Compound & Symmetry & Case & Theory & Result & expt. \\
\hline
Au2In & #139 & - & DFT (r2SCAN) & mass density 14.50 g/cc; energy relative to competing phases 11 meV atom⁻¹; crystal binding energy relative to isolated atoms 3.26 eV atom⁻¹; electronic density of states at the Fermi level N(EF) 0.30 per eV per atom & - \\
Mn2Ir3PdAu & #65 & - & DFT (r2SCAN) & calculated bandgap 0.00 eV & - \\
Cr9Si2O15(CH3)2(BO3) & #2 & - & r2SCAN+U+rVV10 & shear modulus 26 GPa; elastic modulus (E) 62 GPa & - \\
LiRhAl2(221) surface & #63 & - & DFT (r2SCAN) & electron work function 3.84 eV & - \\
Ca2YHf3Sb6 & #12 & - & DFT (r2SCAN) & heat of formation -0.93 eV atom⁻¹ & - \\
MnWO4 & Cmcm & - & r2SCAN+U & mass density 5.84 g/cc; energy relative to competing phases 74 meV atom⁻¹ & MnWO4 (monoclinic, P2/c): density = 7.2 g/cm³ (298 K) \\
BeCo23O24 & #1 & - & r2SCAN+U & B0 146 GPa & - \\
Sr7GeN6 & #60 & - & DFT (r2SCAN) & elongation of the equilibrium morphology 1.03; flatness of the minimum-surface-energy crystal shape 1.13; area fraction of the dominant facet family in the Wulff shape 29 %; weighted surface energy γ̄ (Wulff shape) 0.89 J/m²; nanoparticle formation energy (size 5 nm) -0.631 eV atom⁻¹; sphericity of the equilibrium crystal shape 0.95 & - \\
Bi7SbO12 & #6 & - & DFT (r2SCAN) & mass density 8.67 g/cc; crystal binding energy relative to isolated atoms 3.89 eV atom⁻¹ & - \\
Fe2Al3Si3 & #14 & - & hybrid DFT (HSE06) & calculated bandgap 0.00 eV & - \\
Sr4Ca2CuNi4O15 & C2 & - & DFT (r2SCAN) & mean atomic volume 12.1 A^3/atom & - \\
Cr3Nb9S16(001) surface & #12 & - & DFT (r2SCAN) & molecular CH4 adsorption energy (DFT, r2SCAN) -0.36 eV & - \\
KTa2Mo2Si8N16 & #38 & - & DFT (r2SCAN) & shear modulus 56 GPa; elastic modulus (E) 141 GPa & - \\
Cs3Ga3Te2S4 & #15 & - & DFT (r2SCAN) & mean atomic volume 35.5 A^3/atom & - \\
BaSrCu4O4 & I-4m2 & (100) surface & DFT (r2SCAN) & VBM depth below vacuum 3.50 eV & - \\
alpha-P4S7 & - & - & DD-r2SCANH & Eg^dir − Eg (DD-r2SCANH) 0.05 eV & - \\
InAlN2 & #1 & - & r2SCAN+rVV10 & shear modulus 86 GPa; elastic modulus (E) 221 GPa & - \\
layered hexagonal ScN & - & - & DFT (r2SCAN) & calculated lowest direct bandgap 1.55 eV & ScN (rock-salt, Fm-3m): smallest direct gap = 2.1 eV \\
Ni4Pd & #71 & - & DFT (r2SCAN) & maximum magnetic moment on an individual atom 0.87 μ_B; spontaneous magnetization 0.69 T; abs((N_↑ − N_↓)/(N_↑ + N_↓)) at EF 77 %; magnetic energy difference ΔE = E_other − EFM (lowest-energy other order) 26 meV per magnetic atom & - \\
CaGeO3 & I41/a & - & a hybrid's calculation of manganese's light (HSE06 ΔSCF on r2SCAN+U's structure, scaled to measurement) & emission energy Eem of Mn²⁺ 1.97 eV & - \\
IrAlSi & #61 & - & DFT (r2SCAN) & mass density 9.18 g/cc; crystal binding energy relative to isolated atoms 5.94 eV atom⁻¹ & - \\
pyrochlore Gd2Ge2O7 & - & compare: structure & DFT (LDA) & V0 (LDA) 11.02 A^3/atom; E_form calculated within the LDA -2.932 eV atom⁻¹; maximum atomic moment m_max within the LDA 6.70 μ_B & Gd2Ge2O7 (P1): volume = 13.02 Å³/atom (diffraction) \\
Li2ScHfN3 & #14 & neutral N vacancy defect & DFT (r2SCAN) & M_tot(with vacancy) − M_tot(pristine) 0.00 μ_B & - \\
TaNiB2 & Cmcm & (151) surface & DFT (r2SCAN) & γ_surf 2.87 J/m² & - \\